{"formula": "orthorhombic PtPdSi₂", "sg": "Pmn2₁", "case": "(010) biaxial strain, ε = +1%", "xc": "PBEsol", "atomic volume [Å3/atom]": 15}
{"formula": "monoclinic TaNb₅N₆", "sg": "C2/m", "xc": "PBE", "atomic volume [Å3/atom]": 11}
{"formula": "cubic FeNi₂₁InSi₆", "sg": "F4̄3m", "xc": "PBE", "atomic volume [Å3/atom]": 12}
{"formula": "cubic Li₂AuAs", "sg": "Fm3̄m", "xc": "r2SCAN+D3(BJ)", "atomic volume [Å3/atom]": 15}
{"formula": "CsCl-type RuSi", "xc": "r2SCAN", "atomic volume [Å3/atom]": 12}
{"formula": "CdI2-type CoO₂", "measured": "CoO2 (Cm): volume = 10.12 Å³/atom (diffraction)", "xc": "LDA+U", "atomic volume [Å3/atom]": 10}
{"formula": "tetragonal ordered Sn₀.₅Ge₀.₅O", "sg": "P4/nmm", "case": "(001) biaxial strain, ε = +1.5%", "xc": "rev-vdW-DF2", "atomic volume [Å3/atom]": 16}
{"formula": "trigonal Au₅Ag₆Sn₃", "sg": "P3m1", "xc": "SevenNet-0 (machine-learned potential)", "atomic volume [Å3/atom]": 20}
{"formula": "trigonal ordered Cd₀.₅Zn₀.₅S", "sg": "P3m1", "case": "(0001) biaxial strain, ε = +2.4%", "xc": "Stillinger-Weber (force field)", "atomic volume [Å3/atom]": 23}
{"formula": "cubic Tl₃NbSe₄", "sg": "I4̄3m", "case": "(110) biaxial strain, ε = +2%", "xc": "SevenNet-0 (machine-learned potential)", "atomic volume [Å3/atom]": 33}
{"formula": "trigonal GeBiSb₃Te₇", "sg": "P3m1", "case": "(0001) biaxial strain, ε = +1%", "xc": "rev-vdW-DF2", "atomic volume [Å3/atom]": 32}
{"formula": "wurtzite InN", "sg": "P63mc", "measured": "volume = 15.39 Å³/atom (diffraction)", "xc": "PBE", "atomic volume [Å3/atom]": 16}
{"formula": "trigonal NaCuInGaO₄", "sg": "P3m1", "xc": "SevenNet-0 (machine-learned potential)", "atomic volume [Å3/atom]": 14}
{"formula": "fluorite-type CoSi2", "sg": "Fm-3m", "case": "+1% uniaxial strain along [111]", "measured": "unstrained CoSi2 (Fm-3m): volume = 12.87 Å³/atom (diffraction)", "xc": "PET-OMAD-S (machine-learned potential)", "atomic volume [Å3/atom]": 13}
{"formula": "CoNiCu", "sg": "P3m1", "xc": "PBEsol", "atomic volume [Å3/atom]": 11}
{"formula": "Cd3ZnS3Se", "sg": "Pm", "xc": "LDA", "atomic volume [Å3/atom]": 23}
{"formula": "Zr5Te4", "sg": "I4/m", "measured": "volume = 24.74 Å³/atom (293 K, diffraction)", "xc": "r2SCAN", "atomic volume [Å3/atom]": 25}
{"formula": "orthorhombic ordered In₁.₅Al₀.₅NAs", "sg": "Cmm2", "xc": "r2SCAN", "atomic volume [Å3/atom]": 20}
{"formula": "CuGaSTe", "sg": "R3m", "case": "-2% uniaxial strain along [0001]", "xc": "PET-MAD-S 1.6 (machine-learned potential)", "atomic volume [Å3/atom]": 23}
{"formula": "rhombohedral Ag", "sg": "R3̄m", "measured": "Ag (Fm-3m): volume = 17.06 Å³/atom (diffraction)", "xc": "PBEsol", "atomic volume [Å3/atom]": 17}
{"formula": "rhombohedral RhPt", "sg": "R3̄m", "case": "(0001) biaxial strain, ε = -0.8%", "xc": "PBE", "atomic volume [Å3/atom]": 15}
{"formula": "monoclinic ordered GeS₀.₅Te₀.₅", "sg": "Pm", "case": "(001) biaxial strain, ε = +0.8%", "xc": "LDA", "atomic volume [Å3/atom]": 24}
{"formula": "trigonal TiTaNbN₃", "sg": "P3m1", "case": "pressure: 5 GPa", "xc": "PBEsol", "atomic volume [Å3/atom]": 10}
{"formula": "orthorhombic AlB₅N₆", "sg": "Amm2", "xc": "SevenNet-0+D3(BJ) (machine-learned potential)", "atomic volume [Å3/atom]": 10}
{"formula": "monoclinic ordered SnS₁.₂₅Se₀.₇₅", "sg": "Cm", "case": "under uniaxial strain of -1.6% in the [100] direction", "xc": "PBEsol", "atomic volume [Å3/atom]": 24}
{"formula": "B1 CdTe", "measured": "CdTe (F-43m): volume = 34.01 Å³/atom (diffraction)", "xc": "PBEsol", "atomic volume [Å3/atom]": 27}
{"formula": "tetragonal ZrNbN₂", "sg": "P4/mmm", "case": "under uniaxial strain of +1% in the [001] direction", "xc": "PBEsol", "atomic volume [Å3/atom]": 11}
{"formula": "rhombohedral LaScBiAlO₆", "sg": "R3", "case": "under uniaxial strain of -1.2% in the [11̄00] direction", "xc": "PET-OMAD-S (machine-learned potential)", "atomic volume [Å3/atom]": 13}
{"formula": "rhombohedral ordered ScIn₀.₅Ga₀.₅O₃", "sg": "R3", "case": "(0001) biaxial strain, ε = -2.4%", "xc": "PBEsol", "atomic volume [Å3/atom]": 11}
{"formula": "cubic diamond (C)", "case": "(110) biaxial strain, ε = +1%", "measured": "unstrained C (Fd-3m): volume = 5.67 Å³/atom (diffraction)", "xc": "GFN1-xTB (tight binding)", "atomic volume [Å3/atom]": 6}
{"formula": "tetragonal PbCdI₄", "sg": "P4/mmm", "xc": "optB88-vdW", "atomic volume [Å3/atom]": 39}
{"formula": "monoclinic CoGeO₃", "sg": "C2/c", "case": "ISPIN = 1", "measured": "CoGeO3 (C2/c): volume = 11.11 Å³/atom (diffraction)", "xc": "PBEsol", "atomic volume [Å3/atom]": 10}